We ran r²SCAN+U on Na6Ni3Sn7O20 in P-1 and found that its ΔEf is -1.83 eV atom⁻¹.
We ran r2SCAN on Na4Mg(SCN)6 in P-31c and found that its ΔEf is -0.41 eV atom⁻¹.
When Na2S (Fm-3m) is measured, the formation enthalpy is -365 kJ/mol (298 K, thermochemical tables). When Na2S in P42/mmc is calculated with r2SCAN, the ΔEf is -0.89 eV atom⁻¹.
We ran r2SCAN on Hf2TaB6 in P6_3/mmc and found that its ΔEf is -0.95 eV atom⁻¹.
We ran r2SCAN on LaOsBH in P4/nmm and found that its ΔEf is -0.53 eV atom⁻¹.
When B3O3N in R32 is calculated with r2SCAN, the ΔEf is -2.12 eV atom⁻¹.
We ran r²SCAN+rVV10 on MnNi6Ge in P4/mmm and found that its ΔEf is -0.22 eV atom⁻¹.
We ran PBE on CaRu4B4 in P4_2/n and found that its ΔEf is -0.36 eV atom⁻¹.
Experimentally, GeTe (R3m) has a formation enthalpy of -49.5 kJ/mol (powder, 298 K). We ran r²SCAN+D4 on GeTe in P63/mmc and found that its ΔEf is 0.15 eV atom⁻¹.
When NbSiS2Br6 in P-1 is calculated with r²SCAN+rVV10, the ΔEf is -0.94 eV atom⁻¹.
In the lab, KAlO2 (Pbca) shows a formation enthalpy of -1141 kJ/mol (298 K). We ran r2SCAN on KAlO2 (potassium aluminate) in P4_12_12 and found that its ΔEf is -2.80 eV atom⁻¹.
We ran r2SCAN on M'-ytterbium tantalate and found that its ΔEf is -3.36 eV atom⁻¹.
We ran r2SCAN on KLiS in P4/nmm and found that its ΔEf is -1.43 eV atom⁻¹.
We ran r²SCAN+U on CsFe3O4 in I41/amd and found that its ΔEf is -1.52 eV atom⁻¹.
When Nb6O13 in C2/m (without spin polarization) is calculated with r2SCAN, the ΔEf is -2.78 eV atom⁻¹.
We ran r2SCAN on ordered Zr2Ge0.5Si0.5 in P4/nmm and found that its ΔEf is -0.71 eV atom⁻¹.
When Cs2KBi in P6_3/mmc is calculated with r²SCAN+rVV10, the ΔEf is -0.53 eV atom⁻¹.
We ran r2SCAN on Ba2CdWO6 in I4/m and found that its ΔEf is -2.64 eV atom⁻¹.
When Li8TlPb in R-3m (without spin polarization) is calculated with r2SCAN, the ΔEf is -0.29 eV atom⁻¹.
We ran r2SCAN on Na2AgSn2 in I4_1/a and found that its ΔEf is -0.13 eV atom⁻¹.
When NiPdH2 in P4/mmm is calculated with r2SCAN, the ΔEf is 0.04 eV atom⁻¹.
When ScOs2O6 in P2_1/c is calculated with r2SCAN, the ΔEf is -1.85 eV atom⁻¹.
We ran r2SCAN on NaCuZnTe2 in P3m1 and found that its ΔEf is -0.55 eV atom⁻¹.
Measurements on Na3Bi (P63/mmc) find a formation enthalpy of -0.493 eV/atom (hexagonal, 298 K). We ran PBE on hexagonal sodium bismuthide in P6_3/mmc and found that its ΔEf is -0.39 eV atom⁻¹.
We ran r²SCANh on Fe2O(AsO4) in I4_1/amd and found that its ΔEf is -1.58 eV atom⁻¹.
When (C2H3N)2(Br2) in C2/m is calculated with HSE06+D3, the ΔEf is -0.01 eV atom⁻¹.
Experiment gives TlI (Cmcm) a formation enthalpy of -123.8 kJ/mol (298 K). We ran r²SCAN+rVV10 on TlI (thallium iodide) in R-3 and found that its ΔEf is -0.68 eV atom⁻¹.
When TaSiI3Cl5 in Pm is calculated with r²SCAN+rVV10, the ΔEf is -1.13 eV atom⁻¹.
We ran HSEsol on NaAlTe2 in I4/mcm and found that its ΔEf is -0.81 eV atom⁻¹.
When Fe(OH)2F in Cc is calculated with r2SCAN, the ΔEf is -1.55 eV atom⁻¹.
We ran r²SCAN+rVV10 on KMgP in P4/nmm and found that its ΔEf is -0.82 eV atom⁻¹.
We ran r²SCAN+rVV10 on CsAgHgTe2 in I-4m2 and found that its ΔEf is -0.56 eV atom⁻¹.